## Au6CuIn2Pd (space group No. 156), 2/2 SL
optB86b-vdW results
average DOS within approximately ±0.4 eV of the Fermi level: 0.363 states/eV per atom

## ordered Hf0.5Zr0.5GeSe4 (space group No. 82)
r²SCAN results
average DOS within approximately ±0.4 eV of the Fermi level: 0.236 states/eV per atom

## HfMgZr (space group No. 11), 2/2 SL
MS-B86bl results
average DOS within approximately ±0.4 eV of the Fermi level: 0.708 states/eV per atom

## Au2Ta3W3 (space group No. 148), 2/2 SL
HISS results
average DOS within approximately ±0.4 eV of the Fermi level: 0.584 states/eV per atom

## CrV4 (space group No. 166)
OFR2 results
average DOS within approximately ±0.4 eV of the Fermi level: 1.346 states/eV per atom

## Cu3Pd (space group No. 139)
LDA results
average DOS within approximately ±0.4 eV of the Fermi level: 0.337 states/eV per atom

## Ti3Au (space group P4/mmm)
r²SCAN results
average DOS within approximately ±0.4 eV of the Fermi level: 0.943 states/eV per atom

## AuTaZr2 (space group No. 123)
TPSS results
average DOS within approximately ±0.4 eV of the Fermi level: 1.034 states/eV per atom

## La2Ni4InPb (space group P2/m), 2 + 2 superlattice
WC results
average DOS within approximately ±0.4 eV of the Fermi level: 0.735 states/eV per atom

## HfZrNi4Si4 (space group Cmmm), 1 + 1 superlattice
HSE06 results
average DOS within approximately ±0.4 eV of the Fermi level: 0.362 states/eV per atom

## Cu5Ti (space group No. 65)
HSE06 results
average DOS within approximately ±0.4 eV of the Fermi level: 0.481 states/eV per atom

## IrRhW2 (space group No. 51), 2/2 SL
AM05 results
average DOS within approximately ±0.4 eV of the Fermi level: 0.638 states/eV per atom

## AlInTaZr (space group No. 99)
PBEsol results
average DOS within approximately ±0.4 eV of the Fermi level: 0.527 states/eV per atom

## HfS8VW2 (space group No. 28), 2/2 SL
r2SCAN+D3(BJ) results
remark: doubtful: the average over energy may be far from the value at the Fermi level itself, and can even change the other way
average DOS within approximately ±0.4 eV of the Fermi level: 0.460 states/eV per atom

## MgPd3 (space group No. 59)
HSE06 results
average DOS within approximately ±0.4 eV of the Fermi level: 0.355 states/eV per atom

## L10 CoPt (space group P4/mmm)
PBEsol results
average DOS within approximately ±0.4 eV of the Fermi level: 1.186 states/eV per atom
spin polarization near the Fermi level: -52.92 %
maximum site-projected spin moment: 1.811 μB
measured: ordered moment 1.7 μB (for Co, on a powder)

## Ir3Ru3V2 (space group No. 166), 1/1 SL
LDA results
average DOS within approximately ±0.4 eV of the Fermi level: 0.847 states/eV per atom

## FeNi4 (space group No. 87)
PBEsol results
average DOS within approximately ±0.4 eV of the Fermi level: 1.169 states/eV per atom
spin polarization near the Fermi level: -55.72 %
maximum site-projected spin moment: 2.687 μB

## gadolinium(III) hydride (GdH3) (space group No. 194)
WC results
average DOS within approximately ±0.4 eV of the Fermi level: 0.045 states/eV per atom
spin polarization near the Fermi level: 16.00 %
maximum site-projected spin moment: 6.956 μB

## Cs2NiRhS4 (space group No. 10), 3/3 SL
HSE06 results
average DOS within approximately ±0.4 eV of the Fermi level: 0.215 states/eV per atom
spin polarization near the Fermi level: 93.03 %
maximum site-projected spin moment: 1.348 μB

## Ag2Au (space group No. 164)
SCAN+rVV10 results
average DOS within approximately ±0.4 eV of the Fermi level: 0.260 states/eV per atom

## NaCl-type mercury(II) selenide
r²SCAN results
average DOS within approximately ±0.4 eV of the Fermi level: 0.445 states/eV per atom

## CuNiRh4W2 (space group No. 123), 1/1 SL
TASK results
average DOS within approximately ±0.4 eV of the Fermi level: 0.610 states/eV per atom

## HfNTi2 (space group No. 36)
PBEsol results
average DOS within approximately ±0.4 eV of the Fermi level: 0.787 states/eV per atom

## Au3CuIn (space group No. 156)
PBEsol results
average DOS within approximately ±0.4 eV of the Fermi level: 0.340 states/eV per atom

## Nb2Pd (space group I4/mcm)
PBEsol results
average DOS within approximately ±0.4 eV of the Fermi level: 1.021 states/eV per atom

## Pt2SiSnSr (space group No. 129)
LAK results
remark: doubtful: the cells may differ in a second way, such as a distortion that only some of them made, so their differences needn't come from the stated change
average DOS within approximately ±0.4 eV of the Fermi level: 0.393 states/eV per atom

## ordered FeCo2Al0.5Ga0.5 (space group No. 123), 1/1 SL
r²SCAN results
average DOS within approximately ±0.4 eV of the Fermi level: 0.417 states/eV per atom
spin polarization near the Fermi level: -10.65 %
maximum site-projected spin moment: 2.922 μB

## IrPtSi2 (space group No. 26), 3/3 SL
PBEsol results
average DOS within approximately ±0.4 eV of the Fermi level: 0.223 states/eV per atom

## CGeSi (space group No. 119)
r²SCAN results
average DOS within approximately ±0.4 eV of the Fermi level: 0.110 states/eV per atom

## Ba2Cu3MgSb4 (space group No. 115)
PBEsol results
average DOS within approximately ±0.4 eV of the Fermi level: 0.195 states/eV per atom

## CrMnTi4 (space group No. 65), 1/1 SL
r²SCAN results
average DOS within approximately ±0.4 eV of the Fermi level: 1.392 states/eV per atom